At the r2SCAN level, SnPbZrTiO6 in Imm2 (-1.2% (001) biaxial strain) (remark: doubtful) shows a conduction-band effective mass of 1.09 m_0.

At the PBE level, Zn3HgSTe3 in P3m1 (remark: doubtful: it includes the strain energy of another functional's geometry) shows a formation energy of -0.47 eV atom⁻¹.

According to r2SCAN, A15 Ta3Ge in Pm-3n has a bulk elastic modulus of 201 GPa.

At the PBE+D3 level, Si3CO8 in C2 (-1.5% (001) biaxial strain) shows a conduction-band effective mass of 0.62 m_0.

At the PBE level, MgZn2O3 in P6_3mc (+1% (10-10) biaxial strain) shows a hole effective mass mh* harmonically averaged over directions of 0.934 m_0, a total energy per atom referenced to zero strain of 1.291 meV atom⁻¹ and an average in-plane stress (tensile positive) of 1.770 GPa.

At the MACE-MPA-0 (machine-learned potential) level, KGdSn2O6 in P4/mmm shows a V/N of 13.5 Å³ per atom.

According to PBEsol, a 2D form of Bi4Sb2Te9 has an ionization potential (IP) of 5.16 eV.

According to PBE0, lanthanum yttriate (LaYO3) in P3m1 (-0.75% strain applied along the [1-100] axis) has a computed direct band gap of 6.772 eV.

At the LAK level, LaBiAl2O6 in R32 (at 7.5 GPa) shows a computed Eg of 3.63 eV.

According to PBE, a 2D form of ordered Ga2Se1.5Te1.5 (at the lattice parameters of Sb4Se3Te3) (remark: doubtful: the gap is so narrow that the bands may be inverted) has a hole effective mass mh* harmonically averaged over directions of 0.436 m_0.

At the r2SCAN level, SnSi3C2Ge2 in Pm (at 20 GPa) shows a length of lattice vector a of 4.677 Å, a b of 2.983 Å, a c-axis lattice parameter of 7.810 Å, a D_calc of 5.674 g/cm^3, a mean nearest-neighbour distance of 2.000 Å and a distance from carbon to the closest atom in its first coordination shell of 1.801 Å.

According to r2SCAN, tetragonal lead titanium oxide has a computed direct band gap of 3.177 eV.

At the MACE-MPA-0+D3(BJ) (machine-learned potential) level, Mg3H4O5 in P-3m1 shows a Hill shear modulus of 45.55 GPa, a VRH Young's modulus of 113.6 GPa, an elastic stiffness c11 of 208.0 GPa, an elastic stiffness c12 of 64.74 GPa, an elastic stiffness c13 of 14.14 GPa and an elastic stiffness c33 of 115.5 GPa.

At the PBE level, NbRh in P4/mmm shows a D_calc of 10.25 g/cm^3, a mean nearest-neighbour distance of 2.800 Å, a length of lattice vector a of 2.863 Å, a c-axis lattice parameter of 3.869 Å and a ⟨d⟩ from the Rh site to its 12 NNs of 2.821 Å. As measured, it has a = 2.842, c = 3.809 Å (diffraction).

At the PBE0@PBE level, ordered MgS0.8Te0.2 in I4/m shows a computed Eg of 3.68 eV.

According to PET-OMat-S (machine-learned potential), Sr3Tc2O8 in R-3m (remark: without LO-TO splitting) has a highest Γ-point phonon frequency of 812 cm⁻¹.

According to SCAN, a 2D form of InGaSSe has a lowest q = 0 optical phonon frequency ν_opt (minus sign if imaginary) of 53.23 cm⁻¹.

At the r2SCAN+rVV10 level, a 2D form of YVS6 (both in-plane lattice constants changed by +4.8%) shows a net magnetic moment μ of 0.08 μ_B/atom.

At the LAK level, Cd4SSeTe2 in R3m shows a computed Eg of 0.64 eV.

At the GFN1-xTB (tight binding) level, ordered Ge0.9Si0.1 in R3m shows a bulk elastic modulus of 69 GPa.

According to PBE0, InAlO3 in R-3c has a computed Eg of 4.50 eV.

According to PET-OMAD-S+D3(BJ) (machine-learned potential), ordered InSe0.75S0.25 in P3m1 (P3m1 site ordering, fraction of unlike pairs = 0%) has a total energy with respect to the P3m1 configuration with 17% unlike-atom pairs of -0.011 meV atom⁻¹.

At the PET-OMat-S (machine-learned potential) level, EuBi2O4Br in P4/mmm ((001) in-plane biaxial strain of +2.4%, no out-of-plane cell relaxation) shows a total energy per atom referenced to zero strain of 13.60 meV atom⁻¹ and an average in-plane stress (tensile positive) of 4.607 GPa.

According to PBEsol, ZnSc2S4 thiospinel has a V/N of 20.1 Å³ per atom.